DFT results

ordered In0.5Ga0.5N (R-3m, rhombohedral), scandium incorporated on the indium sublattice, 1 out of 7 by HSE06+D3(BJ)-ATM -> calculated largest eigenvalue gap in the neighborhood of the Fermi level 1.860 eV, calculated energy gap between occupied and unoccupied states 1.860 eV [expt.: In0.5Ga0.5N (alloy, wurtzite, P63mc): band gap = 1.75 eV (film, 295 K, optical absorption)]
NiCuAl2 (Imm2, orthorhombic), (100) face, 8.2-Å-thick slab by DFT (PBEsol) -> calculated Eg 0.0 eV
ordered MoSSe0.5Te0.5 (P3m1, trigonal), aluminum incorporated on the molybdenum sublattice (site 4 of 4), 1 out of 12 by r2SCAN+rVV10 -> unit-cell parameter a 3.322 Å, unit-cell parameter c 25.72 Å, ⟨dNN⟩ (dopant site, 6-fold coordination) 2.477 Å, volume change per atom 0.362 %
hexagonal barium chloride by DFT (PBEsol) -> formation enthalpy -2.6 eV atom⁻¹ [expt.: BaCl2 (α, Pnma): formation enthalpy = -858.6 kJ/mol (298.15 K, solution calorimetry)]